compound	space group	case	method	average volume per atom [Å³ per atom]	experiment
Sr2TaNO3	Cmcm	-	OFR2	14.7	-
AuSe2	P63/mmc	-	DFT (PBEsol)	23.8	-
AlBN2	R3m	at 3 GPa	DFT (r2SCAN)	8.1	-
HgZnSn₂Sb₄	I-4	-	DFT (LDA)	32.2	-
ScCu₂Zn	Fm-3m	-	hybrid DFT (HSE06)	15.0	-
SnSi₃	P-4m2	-	PBEsol+SOC	23.3	-
YHfPt₄Si₂	P-6m2	-	DFT (r2SCAN)	17.2	-
SrAg₅	F-43m	-	hybrid DFT (HSE06)	21.6	SrAg5 (P6/mmm): volume = 21.29 Å³/atom (diffraction)
MgZrAuZn	F-43m	-	DFT (LDA)	17.1	-
Cu₂SnS₃ (dicopper tin trisulfide)	Imm2	-	HSEsol	19.6	Cu2SnS3 (Cc): volume = 20.11 Å³/atom (diffraction)
ZnHgSSe	Cc	-	MACE-MPA-0 (machine-learned potential)	25.1	-
CdGa2Te4	P-42m	-	DFT (LDA)	30.8	CdGa2Te4 (I-4): volume = 31.32 Å³/atom (diffraction)
SrAuZn₃	Fmm2	-	DFT (PBEsol)	20.1	-
Cu2CdGeTe4	I-42m	-	hybrid DFT (HSE06)	28.9	-
Be₂Zn₂TeSe₃	C2	-	DFT (PBEsol)	20.7	-
Hf2SiO	P63/mmc	+1% biaxial strain in the (0001) plane	r2SCAN+SOC	14.6	-